Calculations on the Mn-Ru-Rh-Ga compound MnRuRhGa (F-43m, no. 216) with r²SCAN yield a modulus of elasticity in shear of 113 GPa, a Young modulus of 288 GPa, a Poisson's ratio ν of 0.27, a crystallographic density Dx of 10.1 g cm⁻³, a bulk modulus under hydrostatic loading of 211 GPa and a universal anisotropy index (5G_V/GR + KV/KR − 6) of 0.35. Calculations on Ca2LaRuO6 (calcium lanthanum ruthenium oxide) (Pc, no. 7) with r²SCAN yield a modulus of elasticity in shear of 62.6 GPa, a Young modulus of 164 GPa, a Poisson's ratio ν of 0.31, a crystallographic density Dx of 5.22 g cm⁻³, a bulk modulus under hydrostatic loading of 141 GPa and a universal anisotropy index (5G_V/GR + KV/KR − 6) of 0.32. Calculations on C2H8Cl3CuN (P-1, no. 2) with r²SCAN+rVV10 yield a modulus of elasticity in shear of 7.7 GPa, a Young modulus of 19.7 GPa, a Poisson's ratio ν of 0.28, a crystallographic density Dx of 2.10 g cm⁻³, a bulk modulus under hydrostatic loading of 14.0 GPa and a universal anisotropy index (5G_V/GR + KV/KR − 6) of 1.4. With r²SCAN+rVV10, we obtain for CuInSe2 (copper indium selenide) (P3m1, no. 156) a modulus of elasticity in shear of 18.2 GPa, a Young modulus of 49.7 GPa, a Poisson's ratio ν of 0.36, a crystallographic density Dx of 5.76 g cm⁻³, a bulk modulus under hydrostatic loading of 60.2 GPa and a universal anisotropy index (5G_V/GR + KV/KR − 6) of 0.92. As measured, CuInSe2 (I-42d) has a shear modulus of 21.81 GPa (polycrystal, 295 K, from pulse-echo speeds of sound) and a Poisson's ratio of 0.35 (polycrystal, 295 K, from pulse-echo speeds of sound). As measured, CuInSe2 (chalcopyrite, I-42d) has a Young's modulus of 68.8 GPa (ultrasound), a density of 5.77 g/cm³ and a bulk modulus of 62 GPa. With r²SCAN+U, we obtain for CaInVF6 (calcium indium vanadium fluoride) (P312, no. 149) a modulus of elasticity in shear of 9.2 GPa, a Young modulus of 25.2 GPa, a Poisson's ratio ν of 0.37, a crystallographic density Dx of 3.33 g cm⁻³, a bulk modulus under hydrostatic loading of 26.8 GPa and a universal anisotropy index (5G_V/GR + KV/KR − 6) of 1.4. With r²SCAN, we obtain for Pt5ZnP (P4/mmm) a modulus of elasticity in shear of 79.8 GPa, a Young modulus of 215 GPa, a Poisson's ratio ν of 0.35, a crystallographic density Dx of 17 g cm⁻³, a bulk modulus under hydrostatic loading of 233 GPa and a universal anisotropy index (5G_V/GR + KV/KR − 6) of 0.61. Calculations on Ta2NbP (tantalum niobium phosphide) (Cmcm, no. 63) with r²SCAN yield a modulus of elasticity in shear of 98.7 GPa, a Young modulus of 258 GPa, a Poisson's ratio ν of 0.31, a crystallographic density Dx of 12.3 g cm⁻³, a bulk modulus under hydrostatic loading of 220 GPa and a universal anisotropy index (5G_V/GR + KV/KR − 6) of 0.21. Calculations on the La-Ni-In compound LaNiIn3 (I4mm, no. 107) with r²SCAN yield a modulus of elasticity in shear of 29.4 GPa, a Young modulus of 77.7 GPa, a Poisson's ratio ν of 0.32, a crystallographic density Dx of 7.63 g cm⁻³, a bulk modulus under hydrostatic loading of 73.3 GPa and a universal anisotropy index (5G_V/GR + KV/KR − 6) of 0.59. With r²SCAN, we obtain for Ba2SrO3 (barium strontium oxide) (P-3m1, no. 164) a modulus of elasticity in shear of 42.5 GPa, a Young modulus of 108 GPa, a Poisson's ratio ν of 0.28, a crystallographic density Dx of 5.72 g cm⁻³, a bulk modulus under hydrostatic loading of 80.5 GPa and a universal anisotropy index (5G_V/GR + KV/KR − 6) of 0.05. Calculations on Sr3GaAlSn2 (Imm2) with r²SCAN yield a modulus of elasticity in shear of 28.8 GPa, a Young modulus of 69.5 GPa, a Poisson's ratio ν of 0.21, a crystallographic density Dx of 4.51 g cm⁻³, a bulk modulus under hydrostatic loading of 39.2 GPa and a universal anisotropy index (5G_V/GR + KV/KR − 6) of 0.20. Calculations on the Sc-Rh-Zn-Ga compound Sc4RhZn2Ga (R-3m, no. 166) with r²SCAN yield a modulus of elasticity in shear of 48.2 GPa, a Young modulus of 124 GPa, a Poisson's ratio ν of 0.29, a crystallographic density Dx of 5.58 g cm⁻³, a bulk modulus under hydrostatic loading of 97.0 GPa and a universal anisotropy index (5G_V/GR + KV/KR − 6) of 0.86. Calculations on the La-Ir-In compound LaIr2In7 (I4/mmm, no. 139) with r²SCAN yield a modulus of elasticity in shear of 37.9 GPa, a Young modulus of 98.7 GPa, a Poisson's ratio ν of 0.30, a crystallographic density Dx of 9.37 g cm⁻³, a bulk modulus under hydrostatic loading of 83.1 GPa and a universal anisotropy index (5G_V/GR + KV/KR − 6) of 0.07. Calculations on the Sr-Ir-Al compound SrIr2Al3 (Cmcm, no. 63) with r²SCAN yield a modulus of elasticity in shear of 52.1 GPa, a Young modulus of 135 GPa, a Poisson's ratio ν of 0.30, a crystallographic density Dx of 8.07 g cm⁻³, a bulk modulus under hydrostatic loading of 105 GPa and a universal anisotropy index (5G_V/GR + KV/KR − 6) of 1.2. With r²SCAN, we obtain for Ni5GeB (P4/mmm, no. 123) a modulus of elasticity in shear of 85.4 GPa, a Young modulus of 228 GPa, a Poisson's ratio ν of 0.33, a crystallographic density Dx of 8.69 g cm⁻³, a bulk modulus under hydrostatic loading of 227 GPa and a universal anisotropy index (5G_V/GR + KV/KR − 6) of 0.79. Calculations on LaBS3 (C2/m, no. 12) with r²SCAN yield a modulus of elasticity in shear of 19.5 GPa, a Young modulus of 53.0 GPa, a Poisson's ratio ν of 0.36, a crystallographic density Dx of 4.15 g cm⁻³, a bulk modulus under hydrostatic loading of 59.4 GPa and a universal anisotropy index (5G_V/GR + KV/KR − 6) of 10. Calculations on Li4CaB10O16(OH)4 (Pnc2, no. 30) with r²SCAN yield a modulus of elasticity in shear of 42.3 GPa, a Young modulus of 105 GPa, a Poisson's ratio ν of 0.24, a crystallographic density Dx of 2.44 g cm⁻³, a bulk modulus under hydrostatic loading of 65.4 GPa and a universal anisotropy index (5G_V/GR + KV/KR − 6) of 1.0.